First-principles data

## titanium dioxide (TiO2) in Fm-3m, cubic, in the unit cell of ZrO2
DFT (PBEsol) results
lowest optical-branch frequency at the BZ center (negative for an imaginary mode): -245.4 1/cm

## Zn3SeTe2 in P3m1
HSE06@PBE results
computed E_g^dir: 1.529 eV

## gold (Au)
DFT (PBEsol) results
remark: doubtful
Poisson's ratio (Voigt–Reuss–Hill average): 0.430
v_L (polycrystal): 3.313 km/s
experimental value: Poisson's ratio = 0.42 (fcc, as drawn), longitudinal speed of sound = 3.24 km/s (approximate)

## Co1 Ni1 O2 in P2/m, monoclinic, (001) plane strained biaxially by +2.4%
DFT-LDA results
volume: 8.7 Å³/atom

## B2 Fe3 Ni1 in Cmcm, orthorhombic, (001) plane strained biaxially by -2%
r2SCAN meta-GGA results
volume: 8.8 Å³/atom

## GaP in F-43m, on the lattice of InP
r2SCAN meta-GGA results
remark: without LO-TO splitting
highest-frequency Γ mode without LO–TO splitting: 263 1/cm
experimental value: unstrained GaP (zincblende, F-43m): highest zone-centre phonon = 365 cm⁻¹ (quoted experimental phonon frequency)

## Fe2GeSi in P21, at 3 GPa
DFT (PBE) results
volume: 11.7 Å³/atom

## FeSe in Pnma
DFT-LDA results
remark: doubtful: it includes the strain energy of another functional's geometry
relative energy vs. the P63/mmc polymorph: -78.19 meV atom⁻¹

## ordered Ge0.75Si0.25 in R-3m, rhombohedral, (0001) plane strained biaxially by +1.5%
GFN1-xTB (tight binding) results
strain energy: 4.621 meV atom⁻¹
⟨σ_∥⟩ (tension positive): 2.041 GPa

## Mo2 Sb1 Te3 in P3m1, trigonal, in the unit cell of Bi2SbTe3
vdW-DF-C09 results
total magnetic moment per atom: 0.25 μB/atom

## Al8 Cu2 Rh1 Ti1 in P422, tetragonal
SevenNet-0 (machine-learned potential) results
remark: doubtful: it relaxed to a cell whose proportions differ from the given one's by over 8%
volume: 15.7 Å³/atom

## Bi1 Cu2 Ga1 Se4 in I-4, tetragonal
DFT (PBEsol) results
volume: 24.3 Å³/atom

## F12 K4 Mg1 Mn3 in Im-3m, cubic
r2SCAN meta-GGA results
total magnetic moment per atom: 0.25 μB/atom

## NiAs-type molybdenum mononitride in P63/mmc, hexagonal
DFT (PBEsol) results
a: 2.833 Å
c-axis lattice parameter: 5.639 Å
volumetric mass density: 9.317 g cm⁻³
mean nearest-neighbour distance: 2.159 Å
shortest bond length from N to its first coordination sphere: 2.159 Å
maximum distance from N to its first-shell neighbors: 2.159 Å
experimental value: MoN (phase not stated): density = 9180 kg/m³

## VZr3SSe7 in P3m1
PBE+D3(BJ) results
volume: 22.5 Å³/atom

## Hf3TaNb2C6 in P-3m1, -1.2% biaxial strain in the (11-20) plane
PET-MAD-S 1.6 (machine-learned potential) results
volume: 11.5 Å³/atom

## α-cesium chloride in Pm-3m, cubic, (001) plane strained biaxially by +1%
DFT-LDA results
⟨ε_∞⟩: 3.141
experimental value: unstrained CsCl (Pm-3m): electronic permittivity = 2.63 (290 K)

## ordered W0.25Mo0.75 in Cmmm, orthorhombic, uniaxial [010] strain of -3%
r2SCAN meta-GGA results
lowest optical-branch frequency at the BZ center (negative for an imaginary mode): 98.15 1/cm

## TiAl in P-6m2
DFT (PBEsol) results
volume: 16.2 Å³/atom

## Al1 As1 O3 in R3m, rhombohedral
PBEsol+D3(BJ) results
elastic stiffness coefficient c13: 34.42 GPa
elastic stiffness coefficient c33: 194.0 GPa
elastic stiffness coefficient c44: 40.63 GPa
Poisson's ratio (Voigt–Reuss–Hill average): 0.280
v_L (polycrystal): 6.644 km/s
shear sound speed (polycrystalline): 3.672 km/s

## Pt1 S4 Ti1 in P2/m, monoclinic
PBE+D3(BJ) results
remark: without LO-TO splitting
highest-frequency Γ mode without LO–TO splitting: 342 1/cm

## MnSe2 in Pa-3, spins ferromagnetic
DFT-LDA results
total magnetic moment per atom: 0.34 μB/atom
experimental value: MnSe2 (P-3m1): saturation moment per atom = 1.3 μB (monolayer, film, approximate, MBE-grown on GaSe-seeded GaAs)

## Ag2 Nb8 O21 in C2/m, monoclinic
SevenNet-l3i5 (machine-learned potential) results
lowest optical-branch frequency at the BZ center (negative for an imaginary mode): 36.35 1/cm

## Al1 Mo2 in I4/mmm, tetragonal
PET-OMat-S (machine-learned potential) results
B_0: 179 GPa